DFT results

Crystal; Symmetry; System; Method; Result; experiment
alpha-tin; -; -2.4% uniaxial strain along [110], other dimensions held; DFT (PBEsol); "electronic DOS in a window of about ±0.2 eV centered on the Fermi energy 0.062 states/eV per atom; energy relative to the unstrained structure 4.892 meV per atom; uniaxial stress (tension positive) -1.808 GPa"; -
SrCd2Ge2; I4/mmm; -; optB88-vdW; electronic DOS in a window of about ±0.2 eV centered on the Fermi energy 0.403 states/eV per atom; -
trigonal TaTiC; #156; -; DFT (PBEsol); "electronic DOS in a window of about ±0.2 eV centered on the Fermi energy 0.967 states/eV per atom; average Fermi velocity 2.702 10⁵ m/s; polarization-averaged intraband plasma energy 4.369 eV; ab-plane unscreened plasma frequency 4.346 eV; intraband plasma frequency ω_p (E ∥ c) 4.415 eV; mean ρ_0 × λ over crystal directions 7.988 10⁻¹⁶ Ω m²"; -
rock-salt tin antimonide; #225; -; PW91; "electronic DOS in a window of about ±0.2 eV centered on the Fermi energy 0.471 states/eV per atom; average Fermi velocity 13.11 10⁵ m/s; G_VRH 27.02 GPa; aggregate Young's modulus Y (VRH) 69.30 GPa; elastic stiffness coefficient c11 124.3 GPa; elastic stiffness coefficient c12 17.46 GPa"; -
tetragonal dihafnium silicide; #140; on the lattice of Hf2Ga; DFT (PBEsol); electronic DOS in a window of about ±0.2 eV centered on the Fermi energy 0.432 states/eV per atom; -
Heusler ZrAu2In; #225; -; MS2; electronic DOS in a window of about ±0.2 eV centered on the Fermi energy 0.331 states/eV per atom; -
trigonal Ru2RhNi; #156; -; DFT (PBEsol); "electronic DOS in a window of about ±0.2 eV centered on the Fermi energy 1.185 states/eV per atom; average Fermi velocity 3.406 10⁵ m/s; G_VRH 134.7 GPa; aggregate Young's modulus Y (VRH) 350.7 GPa; elastic stiffness coefficient c11 513.5 GPa; elastic stiffness coefficient c12 195.6 GPa"; -
Ga2PAs; R-3m; -; r2SCAN meta-GGA; "electronic DOS in a window of about ±0.2 eV centered on the Fermi energy 0.458 states/eV per atom; average Fermi velocity 8.052 10⁵ m/s"; -
hexagonal NbMoAlC; #187; -; DFT (PBEsol); "electronic DOS in a window of about ±0.2 eV centered on the Fermi energy 0.419 states/eV per atom; G_VRH 127.0 GPa; aggregate Young's modulus Y (VRH) 312.8 GPa; elastic stiffness coefficient c11 347.9 GPa; elastic stiffness coefficient c12 84.41 GPa; elastic stiffness coefficient c13 140.4 GPa"; -
orthorhombic CuAl3; #65; -; WC; "electronic DOS in a window of about ±0.2 eV centered on the Fermi energy 0.346 states/eV per atom; average Fermi velocity 10.41 10⁵ m/s"; -
trigonal RuAgCu2; #156; -; DFT (PBE); "electronic DOS in a window of about ±0.2 eV centered on the Fermi energy 0.844 states/eV per atom; average Fermi velocity 4.130 10⁵ m/s"; -
Li2PtAl; F-43m; -; DFT-LDA; "electronic DOS in a window of about ±0.2 eV centered on the Fermi energy 0.333 states/eV per atom; average Fermi velocity 8.748 10⁵ m/s"; -
hexagonal MoVN2; #187; on the lattice of NbVN2; r2SCAN meta-GGA; "electronic DOS in a window of about ±0.2 eV centered on the Fermi energy 0.445 states/eV per atom; average Fermi velocity 3.458 10⁵ m/s; polarization-averaged intraband plasma energy 4.154 eV; ab-plane unscreened plasma frequency 5.016 eV; intraband plasma frequency ω_p (E ∥ c) 1.197 eV; mean ρ_0 × λ over crystal directions 12.04 10⁻¹⁶ Ω m²"; -
Heusler LiAg2Sn; -; -; DFT-LDA; "electronic DOS in a window of about ±0.2 eV centered on the Fermi energy 0.221 states/eV per atom; average Fermi velocity 12.46 10⁵ m/s"; -
cubic Ag3Al; #225; -; r2SCAN meta-GGA; "electronic DOS in a window of about ±0.2 eV centered on the Fermi energy 0.257 states/eV per atom; average Fermi velocity 13.87 10⁵ m/s"; -
Ru2MoNi; P-6m2; -; SCAN; "electronic DOS in a window of about ±0.2 eV centered on the Fermi energy 1.211 states/eV per atom; average Fermi velocity 3.310 10⁵ m/s"; -
fluorite-type AuIn2; -; -1% biaxial strain in the (001) plane; PBEsol+D3(BJ); "electronic DOS in a window of about ±0.2 eV centered on the Fermi energy 0.318 states/eV per atom; average Fermi velocity 11.94 10⁵ m/s; ⟨σ_∥⟩ (tension positive) -0.919 GPa"; -
WSi2C3; P3m1; -; DFT (PBEsol); "electronic DOS in a window of about ±0.2 eV centered on the Fermi energy 0.262 states/eV per atom; polarization-averaged intraband plasma energy 2.848 eV; ab-plane unscreened plasma frequency 3.235 eV; intraband plasma frequency ω_p (E ∥ c) 1.843 eV; mean ρ_0 × λ over crystal directions 23.11 10⁻¹⁶ Ω m²; basal-plane resistivity scaling figure of merit (ρ_0λ) 18.13 10⁻¹⁶ Ω m²"; -
B2 MgLa; #221; -; DFT (PBEsol); "electronic DOS in a window of about ±0.2 eV centered on the Fermi energy 1.014 states/eV per atom; average Fermi velocity 3.728 10⁵ m/s; polarization-averaged intraband plasma energy 3.831 eV; mean ρ_0 × λ over crystal directions 14.30 10⁻¹⁶ Ω m²"; -
rhombohedral AlCu; #166; -; DFT (PBEsol); "electronic DOS in a window of about ±0.2 eV centered on the Fermi energy 0.311 states/eV per atom; average Fermi velocity 9.491 10⁵ m/s; polarization-averaged intraband plasma energy 8.316 eV; ab-plane unscreened plasma frequency 8.727 eV; intraband plasma frequency ω_p (E ∥ c) 7.428 eV; mean ρ_0 × λ over crystal directions 7.536 10⁻¹⁶ Ω m²"; -
cubic aluminum; #225; -; DFT (PBEsol); "electronic DOS in a window of about ±0.2 eV centered on the Fermi energy 0.407 states/eV per atom; average Fermi velocity 14.27 10⁵ m/s; polarization-averaged intraband plasma energy 12.39 eV; mean ρ_0 × λ over crystal directions 5.068 10⁻¹⁶ Ω m²"; plasma energy = 12.5 eV (Drude fit to optical data), product of resistivity and mean free path = 7.6 10⁻¹⁶ Ω m² (single crystal, by Fuchs' model, residual resistivity against thickness)
Pt2Al3; P-3m1; +0.5% uniaxial strain along [0001]; DFT (PBEsol); "electronic DOS in a window of about ±0.2 eV centered on the Fermi energy 0.172 states/eV per atom; polarization-averaged intraband plasma energy 5.414 eV; ab-plane unscreened plasma frequency 5.888 eV; intraband plasma frequency ω_p (E ∥ c) 4.313 eV; mean ρ_0 × λ over crystal directions 17.26 10⁻¹⁶ Ω m²; basal-plane resistivity scaling figure of merit (ρ_0λ) 14.57 10⁻¹⁶ Ω m²"; -
tetragonal HfTi2C3; #139; -; DFT-LDA; electronic DOS in a window of about ±0.2 eV centered on the Fermi energy 0.138 states/eV per atom; -
cubic Ti3CdC; #221; on the lattice of Ti3AlC; DFT-LDA; electronic DOS in a window of about ±0.2 eV centered on the Fermi energy 0.684 states/eV per atom; -
trigonal PtAg2; #164; -; PW91+SOC; "electronic DOS in a window of about ±0.2 eV centered on the Fermi energy 0.370 states/eV per atom; average Fermi velocity 8.070 10⁵ m/s"; -
fcc iridium; -; at 8 GPa; DFT (PBEsol); "electronic DOS in a window of about ±0.2 eV centered on the Fermi energy 0.887 states/eV per atom; average Fermi velocity 8.061 10⁵ m/s; G_VRH 260.8 GPa; aggregate Young's modulus Y (VRH) 650.8 GPa; elastic stiffness coefficient c11 703.4 GPa; elastic stiffness coefficient c12 292.9 GPa"; "Ir (Fm-3m) at ambient pressure: C12 = 242 GPa (single crystal, 300 K); Ir (fcc, Fm-3m) at ambient pressure: shear modulus = 210 GPa, Young's modulus = 515 GPa, C11 = 580 GPa (298 K)"
cubic TiCu2In; #225; on the lattice of TiCu2Al; DFT (PBEsol); "electronic DOS in a window of about ±0.2 eV centered on the Fermi energy 0.426 states/eV per atom; average Fermi velocity 4.898 10⁵ m/s; G_VRH 73.22 GPa; aggregate Young's modulus Y (VRH) 197.1 GPa; elastic stiffness coefficient c11 254.6 GPa; elastic stiffness coefficient c12 192.8 GPa"; -
hexagonal Ti2AlN; #194; -; DFT (PBEsol); electronic DOS in a window of about ±0.2 eV centered on the Fermi energy 0.463 states/eV per atom; -
Cu; Fm-3m; at 12 GPa; DFT (PBE); "electronic DOS in a window of about ±0.2 eV centered on the Fermi energy 0.291 states/eV per atom; average Fermi velocity 11.12 10⁵ m/s; polarization-averaged intraband plasma energy 9.221 eV; mean ρ_0 × λ over crystal directions 6.462 10⁻¹⁶ Ω m²"; Cu (Fm-3m) at ambient pressure: plasma energy = 9.3 eV (bulk, Drude parameter)
ZrNb2CN2; I4/mmm; -; r2SCAN+D3(BJ)+SOC; electronic DOS in a window of about ±0.2 eV centered on the Fermi energy 0.372 states/eV per atom; -
tetragonal Ta2Mo2CN; #119; -; r2SCAN meta-GGA; "electronic DOS in a window of about ±0.2 eV centered on the Fermi energy 0.431 states/eV per atom; G_VRH 155.2 GPa; aggregate Young's modulus Y (VRH) 393.7 GPa; elastic stiffness coefficient c11 561.8 GPa; elastic stiffness coefficient c12 122.9 GPa; elastic stiffness coefficient c13 183.8 GPa"; -
rhombohedral Li3Ga2; #166; -; SCAN; electronic DOS in a window of about ±0.2 eV centered on the Fermi energy 0.175 states/eV per atom; -